Simulation summary

When Mo2RhCo5 [Amm2] is calculated with HSEsol, the maximum spin magnetic moment on a single atom is 1.681 μ_B.

When CuRhF₆ [R3̄, #148] is calculated with LDA, the maximum spin magnetic moment on a single atom is 0.764 μ_B.

We ran HSE06 on Na₃HoCl₆ [P2₁/c, #14] and found that its maximum spin magnetic moment on a single atom is 3.980 μ_B.

We ran HSE06 on Ti₃VTe₆ [R3̄, #148] (remark: doubtful) and found that its maximum spin magnetic moment on a single atom is 2.517 μ_B.

When MgCrO₃(0001) [R3̄, #148] (film thickness 9.1 Å) is calculated with HSEsol, the maximum spin magnetic moment on a single atom is 1.962 μ_B.

We ran r2SCAN+rVV10 on Sr₂IrNiO₆(100) [I4/m, #87] (film thickness 10.9 Å) and found that its maximum spin magnetic moment on a single atom is 1.625 μ_B.

We ran HSE06 on a slab model of the (100) surface of MnPd₂Ga (~8 Å slab cut parallel to {110} of the tetragonal parent structure, with Cd occupying the outermost Ga sites) and found that its maximum spin magnetic moment on a single atom is 4.507 μ_B.

We ran r2SCAN on a Fᵢ× center in K₃NaP₂O₆F₂ [P3̄m1, #164] (supercell size: 42 atoms) and found that its maximum spin magnetic moment on a single atom is 0.102 μ_B.

When a Cr_B center in hexagonal Mg₃BN₃ (1 out of 8) is calculated with r2SCAN (remark: doubtful: the result may have an error that comes from the set-up or the analysis), the maximum spin magnetic moment on a single atom is 2.228 μ_B.

When Ba2LaRuO6 [Fm-3m] is calculated with r2SCAN (remark: not the ground state), the maximum spin magnetic moment on a single atom is 1.816 μ_B. Experiment gives Ba2LaRuO6 (P-1) an ordered moment of 1.96 μB (powder, for Ru, neutron diffraction).

When a Ni_Hg center in beta-HgS (1 out of 16) is calculated with r2SCAN+rVV10, the maximum spin magnetic moment on a single atom is 1.289 μ_B.

We ran HISS on Cs₂NaTiF₆(110) [Fm3̄m, #225] (film thickness 6.2 Å) and found that its maximum spin magnetic moment on a single atom is 0.770 μ_B.

We ran r2SCAN on V₃C(100) [Pmmn, #59] (film thickness 8.3 Å) (remark: doubtful) and found that its maximum spin magnetic moment on a single atom is 1.339 μ_B.

When GdSnO [P4/nmm] is calculated with PBEsol+D3(BJ)+U+SOC, the maximum spin magnetic moment on a single atom is 6.823 μ_B and the largest absolute orbital contribution to an atom's magnetic moment is 0.008 μ_B.

When Cr substituting for Nb in 2H-NbSe2 [P63/mmc] (1 in 8) is calculated with r2SCAN, the maximum spin magnetic moment on a single atom is 2.717 μ_B.

We ran CAM-B3LYP on a P_Se center (6-fold site) in SrYAuSe₃ [Cmcm, #63] (1 out of 18) and found that its maximum spin magnetic moment on a single atom is 0.311 μ_B.

We ran HSE06+D3(BJ) on a two-dimensional structure of VSnSSe₃ [Pm, #6] (N = 2 layers) and found that its maximum spin magnetic moment on a single atom is 1.366 μ_B.

We ran PBEsol on a H_O center in tetragonal SrMoO₄ (2.5% H substitution) (remark: doubtful: differences from other cells or methods may come from unequal k-meshes, smearings or other settings) and found that its maximum spin magnetic moment on a single atom is 0.415 μ_B.

When Cu₂MnSiS₄ [I4̄2m, #121] is calculated with WC, the maximum spin magnetic moment on a single atom is 4.109 μ_B. In the lab, Cu2MnSiS4 (Pmn21) shows an ordered moment of 4.1 μB (for Mn, 2 K, neutron powder diffraction).

We ran HSE06 on the (110) surface of inverse Heusler Fe2CoSi [F-43m] (7.8 Å film) and found that its maximum spin magnetic moment on a single atom is 3.192 μ_B.

We ran r2SCAN on a V_Ga× center (site 3 of 4) in Ga₄Al₂N₅P [Cm, #8] (supercell size: 36 atoms) and found that its maximum spin magnetic moment on a single atom is 0.552 μ_B.

We ran LDA on CuSiO3 [Pmma] (remark: not the ground state) and found that its maximum spin magnetic moment on a single atom is 0.599 μ_B.

When the (101) surface of Mn2Co4Ga2C [I4/mmm] (12.6 Å film) is calculated with HSE06, the maximum spin magnetic moment on a single atom is 3.509 μ_B.

When a V_P× center (site 2 of 5) in Al₈P₇As [Amm2, #38] (supercell size: 32 atoms) is calculated with r2SCAN+D3(BJ), the maximum spin magnetic moment on a single atom is 0.079 μ_B.